As measured, TbAl2Si2 (P-3m1) has a volume of 20.00 Å³/atom (diffraction). At the SevenNet-l3i5 (machine-learned potential) level, trigonal TbAl2Si2 [P-3m1] shows an atomic volume of 20.3 A^3/atom.

According to r2SCAN, Fe4Co3NiPt4 [Imm2] has a mean nearest-neighbour (NN) distance of nickel for a coordination number of 11 of 2.609 Å.

At the r2SCAN+SOC level, W substituting for vanadium (W_{V}) in L12 VIr3 (1 in 8) shows a substitution energy E_sub of 0.85 eV.

At the r2SCAN level, orthorhombic TiAl2 (010) [Pmmn] (3.7 Å film) shows an average nearest-neighbor distance of 2.665 Å, a film thickness measured between the outermost atomic centers of 2.185 Å and a minimum interatomic distance of 2.636 Å.

At the BEEF-vdW level, monoclinic La6As3BiSb2 [C2/m] (remark: doubtful: it includes the strain energy of another functional's geometry) shows an E_mix (ref. La2AsBi and La2AsSb, both P4/mmm) of -0.032 meV per atom.

At the r2SCAN level, tetragonal ordered Ba0.5Sr1.5NiBiO6 [P-4m2] (remark: doubtful: the cell and its end members may not have kept one structure) shows an E_mix (ref. Ba2NiBiO6 and Sr2NiBiO6, both Fm-3m) of 1.532 meV per atom.

At the PBEsol level, Hf substituting for Ca (Hf_{Ca}) in tetragonal CaPd4Bi2 [P4_2/mnm] (1 in 4) shows a substitution energy E_sub of 1.20 eV.

At the vdW-DF2 level, rhombohedral ordered Cd0.6Hg0.4S0.4Te0.6 (11-20) [R3m] (8.8 Å film) shows a calculated VBM–CBM gap of 1.20 eV.

At the r2SCAN level, a two-dimensional crystal of orthorhombic NbGeTe4 [Cmc2_1] (2 layers) shows a density of electronic states g(E) within roughly 0.2 eV on either side of the Fermi level of 0.387 states/eV per atom.

At the r2SCAN level, tetragonal BaPd2Ag4 [I4/mmm] shows a density of electronic states g(E) within roughly 0.2 eV on either side of the Fermi level of 0.306 states/eV per atom.

According to r2SCAN, tetragonal LuCuAs2 (100) [P4/nmm] (7.6 Å film) has a density of electronic states g(E) within roughly 0.2 eV on either side of the Fermi level of 0.136 states/eV per atom.

According to LDA, neutral P on the N site (P_{N}) (site 2 of 4) in trigonal ordered Ga0.5Al2.5N2P [P3m1] (36-atom cell, from the pure elements) (remark: doubtful: it includes the strain energy of another functional's geometry) has a defect formation energy of 2.01 eV.

According to PET-OMat-S (machine-learned potential), rhombohedral ordered Cd0.25Zn0.75Se0.5Te0.5 (11-20) [R3m] (6.3 Å film) has a surface energy per unit area of 0.25 J/m2.

According to LDA, WPt2 [Immm] has a density of electronic states g(E) within roughly 0.4 eV on either side of the Fermi level of 0.520 states/eV per atom.

At the r2SCAN level, Ta substituting for W in WN2 [Fd-3m] (1 in 8) (remark: doubtful) shows a net spin magnetization integrated over the cell of 0.184 μB and a maximum site-projected spin moment of 0.019 μB.

At the PET-OMat-S (machine-learned potential) level, Co substituting for Pt (Co_{Pt}) in hexagonal Mg2Sc3Pt3 [P6_3/mcm] (1 in 12) shows a substitution energy E_sub of 2.33 eV.

According to PET-MAD-S 1.6 (machine-learned potential), the (110) surface of PtAuAgZn [P4mm] (6.1 Å film) has a surface energy per unit area of 1.32 J/m2.

According to HSE06, the (001) surface of BaSnF6 [Fm-3m] (13.6 Å film) has a calculated VBM–CBM gap of 7.51 eV.

At the PBEsol+DMFT level, La2CrAl3 [P63/mmc] shows a largest long-lived d-shell local moment in the paramagnetic state of 4.031 μB and a highest instantaneous on-site magnetic moment of the d electrons of 4.172 μB.

According to r2SCAN+D3(BJ), monoclinic ordered Ga0.5Al0.25In0.25Te0.375Se0.125S0.5 [Cm] (remark: doubtful: it includes the strain energy of another functional's geometry) has an E_mix (ref. Ga2AlInSe2S2 and Ga2AlInTe2S2, both P3m1) of 3.073 meV per atom.

At the PBEsol level, neutral As on the B site (As_{B}) (site 1 of 2) in monoclinic In2B2PAs3 [Cm] (32-atom cell, from the pure elements) shows a defect formation energy of 0.00 eV.

At the PBEsol level, a neutral Cl vacancy (V_{Cl}) (12-fold site) in orthorhombic EuCl2 [Pnma] (24-atom cell, Eu-rich) shows a defect formation energy of 0.39 eV.

According to HSE06, tetragonal TlInF3 (100) [I4/mmm] (8.6 Å film) has a surface energy per unit area of 0.23 J/m2.

At the r2SCAN level, Ti substituting for Y (Ti_{Y}) (site 1 of 2) in monoclinic Y6AsN2S2 [C2/m] (1 in 24) shows a density of electronic states g(E) within roughly 0.4 eV on either side of the Fermi level of 0.392 states/eV per atom.